crystal  space group  system  functional  volume [Å³ per atom]  observed
PdSn  P63/mmc  -  PET-OMat-S (machine-learned potential)  20.7  PdSn (Pnma): volume 18.74 Å³/atom (diffraction)
C54 TiGe2  Fddd, no. 70  biaxially strained by -1% in the (100) plane  r2SCAN+D3(BJ)-ATM  15.4  unstrained TiGe2 (Fddd): volume 15.97 Å³/atom (diffraction)
HfIn2  P4/mmm, no. 123  -  r²SCAN  23.5  -
B-type Sc2O3  -  -  r²SCAN  11.1  Sc2O3 (Ia-3): volume 11.89 Å³/atom (296 K, diffraction)
La4Pd3O8  I4/mmm, no. 139  biaxially strained by -0.8% in the (001) plane  r²SCAN  14.5  -
Ag3Cu  I4/mmm, no. 139  -  optB88-vdW  16.3  -
Pd5Pt3Si4  I-42m, no. 121  -  TM  15.2  -
ordered Cd0.25Zn0.75Se0.5Te0.5  R3m, no. 160  +2.25% uniaxial strain parallel to [11-20]  PET-OMat-S (machine-learned potential)  28.4  -
ordered InP0.75Sb0.25  R3m, no. 160  -  r²SCAN  28.0  -
NaLi2AgSr2S4  Cm, no. 8  -  r²SCAN  22.1  -
Mg3PtPd2  P4/mmm, no. 123  -  optB86b-vdW  15.7  -
Pb4SnSe2Te3  R3m, no. 160  biaxially strained by -4.5% in the (0001) plane  GGA-PBEsol  29.6  -